LDA gives zinc replacing boron (site 2 of 2) in boron disulfide (BS2) (No. 14) (substitution level 1/8) (remark: doubtful: the moment doesn't fit the electron count, so bands are partly filled on this k-mesh) a total magnetization of the cell of 0.555 Bohr magnetons and a largest atomic spin magnetic moment of 0.210 Bohr magnetons.
PBEsol+D3(BJ) predicts that a B2NP(110) slab (No. 26) (7.5-Å-thick slab) has an ionization potential (IP) of 5.2 eV.
r2SCAN+SOC predicts that a neutral vacancy on the nitrogen sublattice (site 4 of 4) in ordered Zr0.875Ti0.125N (No. 123) (simulation box of 32 atoms) has a density of electronic states g(E) within roughly 0.4 eV on either side of the Fermi level of 0.372 states/eV per atom.
SevenNet-0 (machine-learned potential) gives cadmium replacing zinc in Y3Zn (No. 123) (substitution level 1/8) a substitution energy of 0.0 eV.
GGA-PBEsol gives a CoPtSi(110) slab (No. 216) (7.7-Å-thick slab) a theoretical band gap of 0.0 eV.
WC gives an As2Ca(010) slab (No. 11) (9.4-Å-thick slab) (remark: doubtful: it includes the strain energy of another functional's geometry) a γ_surf of 0.8 J m-2.
r²SCAN gives platinum replacing rhodium in B2 rhodium aluminide (substitution level 1/16) a substitution energy of 0.5 eV.
GGA-PBEsol predicts that scandium replacing lanthanum in F5LaMn (No. 15) (substitution level 1/4) (remark: not the ground state) has a theoretical largest energy gap near the Fermi level of 2.019 eV and a theoretical energy separation between the highest filled and lowest empty states of 2.019 eV.
GGA-PBEsol gives neutral tantalum on the magnesium site in Mg3N8Ta3Ti (No. 166) (simulation box of 30 atoms) (remark: doubtful: the average over energy may be far from the value at the Fermi level itself, and can even change the other way) a density of electronic states g(E) within roughly 0.4 eV on either side of the Fermi level of 0.215 states/eV per atom.
r²SCAN gives Cu3Ni (No. 123) a mean atomic volume of 11 Å³ per atom.
GGA-PBEsol gives a Mo3Ta4(0001) slab (No. 166) (6.5-Å-thick slab) an electron work function of 3.8 eV.
MACE-MPA-0 (machine-learned potential) predicts that Cd4MnS4Se (No. 82) has a lowest q = 0 optical phonon frequency ν_opt (minus sign if imaginary) of 50.68 cm^-1.
r²SCAN gives NbPd3 (Pmmn) a mean atomic volume of 15 Å³ per atom. Experiment gives NbPd3 (I4/mmm) a volume of 14.90 Å³/atom (diffraction).
HSE06 predicts that neutral sulfur on the selenium site (site 3 of 3) in ordered Cd0.75Zn0.25S0.25Se0.75 (No. 6) (simulation box of 32 atoms) has a mean outward relaxation of the nearest neighbours around the defect of -0.086 Å and a maximum displacement of a host atom from its unrelaxed position of 0.090 Å.
MACE-MPA-0+D3(BJ) (machine-learned potential) gives BeHgS2 (I-42d) a compression modulus of 79 GPa.
GGA-PBEsol gives MgRu2Sn2 (No. 127) a compression modulus of 148 GPa.